Simulation summary

Task: estimate the DFT (r2SCAN) result for Nb₃Se₅Cl₇ (space group P2₁/m, no. 11).
Answer: volume per atom 27.0 Å³ per atom
Experiment gives it a volume of 24.81 Å³/atom (diffraction).

Task: estimate the r2SCAN+D3 result for CsCu2I3 (space group Cmcm).
Answer: lattice parameter along the a axis 10.108 angstrom, cell parameter along the b axis 13.123 angstrom and lattice parameter c 6.187 angstrom
As measured, CsCu2I3 (Cmcm) has a = 10.548, b = 13.172, c = 6.097 Å (diffraction, on the paper's own axes).

Q: What does hybrid DFT (HSE06) give for C15 YFe₂?
A: The spin moment at the Y site is 0.70 Bohr magnetons and the spin moment at the Fe site is 3.02 Bohr magnetons.
In the lab, it shows an ordered moment of 1.77 μB (cubic, for Fe, from net magnetization and neutron Y moment).

Task: estimate the HSE06 with spin-orbit coupling result for caesium iodate (space group R3m, no. 160) (based on the r2SCAN crystal structure).
Answer: calculated minimum direct band gap 4.10 eV
Measurements on it find a band gap of 4.2 eV (powder).

Q: What does DFT (r2SCAN) give for cubic Laves phase lanthanum dialuminide (space group Fd3̄m, no. 227)?
A: The bulk modulus B_0 is 71 GPa.
Measurements on it find a bulk modulus of 69 GPa.

Q: What does QSGW give for Li₂MoO₃(TeO₃) (space group P2₁/c, no. 14) (based on the r2SCAN crystal structure)?
A: The calculated minimum direct band gap is 6.12 eV.

Task: estimate the r2SCAN+D4 result for TmNi2B2C (space group I4/mmm).
Answer: volume per atom 10.4 Å³ per atom

Q: What does DFT (LDA) give for B1 potassium bromide (remark: without LO-TO splitting)?
A: The highest phonon wavenumber at q = 0 (without LO–TO splitting) is 130 1/cm.
In experiments on KBr (Fm-3m), the highest zone-centre phonon is 115 cm⁻¹ (film, far-infrared transmission).

Task: estimate the MACE-MPA-0 (a learned potential that was trained on PBE), at its own relaxed structure and not DFT's result for CaMg₂ (space group P6₃/mmc, no. 194).
Answer: volume per atom 28.4 Å³ per atom
As measured, it has a volume of 28.74 Å³/atom (293 K, diffraction).

Task: estimate the RPBE result for Na₃Sn₂ClF₆ (space group R3̄c, no. 167).
Answer: E_f -2.32 eV/atom

Q: What does r2SCAN+D3 give for hexagonal FeGe (space group P6/mmm)?
A: The lattice parameter along the a axis is 4.956 angstrom and the lattice parameter c is 4.067 angstrom.
Experimentally, it has a = 5.003 Å (hexagonal, X-ray diffraction).

Q: What does RPBE give for rock-salt LiBr (space group Fm-3m)?
A: The polycrystalline shear modulus G is 13.0 GPa, the orientation-averaged Young's modulus is 32.6 GPa, the Poisson's ratio (polycrystalline average) is 0.253, the c11 is 32.7 GPa, the c12 is 16.7 GPa and the c13 is 16.7 GPa.
In experiments on it, the shear modulus is 14.7 GPa (rock salt, 300 K, Hill average of single-crystal elastic constants, ultrasonic pulse), the Young's modulus is 37.67 GPa (NaCl structure, polycrystal, 298 K, Voigt-Reuss-Hill average of single-crystal constants, from single-crystal elastic constants), the Poisson's ratio is 0.256 (298 K, isotropic value quoted from compiled elastic data), the C11 is 39.2 GPa (300 K) and the C12 is 18.7 GPa (295 K).

Task: estimate the B3LYP result for β-dimolybdenum nitride.
Answer: lattice parameter along the a axis 4.270 angstrom and lattice parameter c 8.004 angstrom
Measurements on it find a = 4.21, c = 8.06 Å (tetragonal).

Q: What does AM05 give for C15 GdPt₂?
A: The volume per atom is 18.3 Å³ per atom.
Experiment gives it a volume of 18.54 Å³/atom (diffraction).

Task: estimate the DFT (PBEsol) result for B1 dysprosium monoarsenide.
Answer: E_f -1.57 eV/atom
In the lab, DyAs (Fm-3m) shows a formation enthalpy of -78.1 kcal/mol (NaCl structure).

Q: What does r2SCAN with independent particles and HSE06's gap, where absorption reaches 1 per μm give for YPtSb (space group F-43m) (on the r2SCAN structure)?
A: The calculated optical energy gap is 0.85 eV.
Experiment gives it a band gap of 0.16 eV (high-temperature resistivity).

Q: What does DFT (PBE) give for TiAu₂ (space group I4/mmm, no. 139)?
A: The E_f is -0.45 eV/atom.

Q: What does r2SCAN+rVV10 give for LaIr3 (space group R-3m)?
A: The net spin moment is 0.00 μ_B/atom.

Task: estimate the vdW-DF3-opt2 result for hydrophilite (calcium dichloride).
Answer: volume per atom 27.2 Å³ per atom
Experiment gives CaCl2 (Pnnm) a volume of 28.09 Å³/atom (diffraction).

Q: What does r2SCAN with independent particles and HSE06's gap give for cubic boron monoarsenide (space group F4̄3m, no. 216) (based on the r2SCAN crystal structure)?
A: The electronic contribution to the dielectric constant is 8.50.

Task: estimate the HSE06+D3 result for Cr (space group Im-3m).
Answer: spin moment at the Cr site 3.07 Bohr magnetons
In experiments on it, the ordered moment is 0.59 μB (bcc, for Cr, antiferromagnetic state).

Task: estimate the DD-RSH-CAM with spin-orbit coupling result for Ba₃InS₄Cl (space group I4/mcm, no. 140) (lattice parameters and atomic positions from r2SCAN+rVV10).
Answer: calculated VBM–CBM gap 4.56 eV

Q: What does vdW-DF2 give for Ir3Ge7-type trimolybdenum heptaantimonide?
A: The volume per atom is 25.1 Å³ per atom.

Task: estimate the r2SCAN-L result for K3Ta2AsSe11 (space group Cc).
Answer: E_f -0.82 eV/atom

Task: estimate the SCAN result for CaTi2O4-type magnesium chromite.
Answer: c33 394 GPa, c44 138 GPa and c66 131 GPa

Task: estimate the MS2 result for Na2SO3 (space group P-3).
Answer: calculated minimum direct band gap 5.67 eV

Task: estimate the r2SCANh result for spinel ZnFe2O4 (space group Fd-3m) (on the r2SCAN+U structure).
Answer: calculated minimum direct band gap 2.31 eV
Measurements on it find a smallest direct gap of 2.33 eV (spinel, ceramic, optical, partially inverted spinel, diffuse reflectance).

Task: estimate the revPBE+D3 result for tetragonal terbium(III) phosphate.
Answer: static ε_r 9.1
Measurements on it find a static permittivity of 8.5 (ceramic, microwave frequency).

Q: What does PET-OMat, Reuss's bound at 300 K, on a structure that the potential relaxed and DFT didn't give for AlTi₄N₃ MAX phase?
A: The bulk modulus B_0 is 182 GPa.
In the lab, it shows a bulk modulus of 185 GPa (sound velocities).

Q: What does r2SCAN0 give for Co2SiO4 (space group Pnma)?
A: The calculated VBM–CBM gap is 5.57 eV.

Task: estimate the MACE-MPA-0 (a learned potential that was trained on PBE), at its own relaxed structure and not DFT's result for LuAu₂ (space group I4/mmm, no. 139).
Answer: E_f -0.89 eV/atom

Task: estimate the DFT (r2SCAN) result for CsCl-type ZrRu.
Answer: E_f -0.72 eV/atom
When ZrRu (Pm-3m) is measured, the formation enthalpy is -137 kJ/mol (calorimetry).